{"formula": "tetradymite-type Sb2SeTe2", "case": "S_Te, 1 of 14 replaced", "xc": "HSE06+D3(BJ)", "calculated widest gap near the Fermi level [eV]": 0.501, "calculated gap between filled and empty levels [eV]": 0.501, "lab value": "undoped Sb2SeTe2 (R-3m): band gap 0.34 eV (296 K, optical transmission)"}